formula & symmetry & system & experiment & functional & remark & volume [Å³/atom] \\
\hline
Hf4AgZn & No. 123 & - & - & DFT-LDA & - & 18.6 \\
HfV2O4 & I41/amd & - & - & r2SCAN meta-GGA & - & 10.3 \\
MoCu2 & No. 139 & - & - & PET-OMat-S (machine-learned potential) & - & 13.1 \\
Ta4Ge3P & No. 5 & - & - & DFT (PBEsol) & - & 16.9 \\
Zn2Hg2SeS3 & No. 1 & - & - & DFT (PBEsol) & - & 22.5 \\
Co2Al3 & No. 164 & - & - & SevenNet-l3i5 (machine-learned potential) & - & 13.7 \\
CsI2 & No. 12 & - & - & WC & - & 52.7 \\
SrCaZn2Cl8 & No. 82 & - & - & HSE06 hybrid DFT & - & 24.8 \\
ZrVO4 & No. 7 & - & - & DFT (PBEsol) & - & 10.5 \\
delafossite CuInO2 & R-3m & +1.5% uniaxial strain along [11-20] & unstrained CuInO2 (R-3m): volume = 13.60 Å³/atom (diffraction) & DFT (PBEsol) & - & 13.7 \\
Cd3N2 & P63/mmc & - & - & MACE-MPA-0 (machine-learned potential) & - & 16.8 \\
HfO2 & No. 137 & at 5 GPa & HfO2 (P21/c) at ambient pressure: volume = 11.53 Å³/atom (diffraction) & PET-OMAD-S (machine-learned potential) & - & 10.6 \\
hexagonal close-packed Ru & - & uniaxial strain ε = -1.5% along [11-20] & unstrained Ru (P63/mmc): volume = 13.57 Å³/atom (diffraction) & GFN1-xTB (tight binding) & - & 13.9 \\
ordered Zn0.2Cd0.8Se & No. 82 & - & - & r2SCAN meta-GGA & - & 27.5 \\
MgZnIn & No. 189 & - & - & DFT (PBEsol) & - & 19.7 \\
Sc2AgGa3 & No. 156 & - & - & r2SCAN+SOC & - & 18.4 \\
SrNb2Ir2 & No. 139 & - & - & HISS & - & 20.9 \\
Ni3PtAu4 & No. 166 & - & - & MACE-MPA-0 (machine-learned potential) & - & 15.3 \\
kusachiite (Bi2CuO4) & - & - & volume = 14.96 Å³/atom (75 K, diffraction) & HSE06 hybrid DFT & not the ground state & 15.3 \\
B2AsN & No. 115 & ε_biax = +0.5% in the (001) plane & - & rev-vdW-DF2 & - & 9.7 \\
Zr4GeC2S & No. 187 & - & - & r2SCAN meta-GGA & - & 16.1 \\
Nb2VRh & P4/mmm & - & - & HSE06 hybrid DFT & - & 15.5 \\
In2Al2SbAs3 & No. 115 & uniaxial strain ε = +0.75% along [001] & - & DFT (PBEsol) & - & 26.8 \\
InGaAsP & No. 24 & - & - & PET-OMAD-S (machine-learned potential) & - & 23.9 \\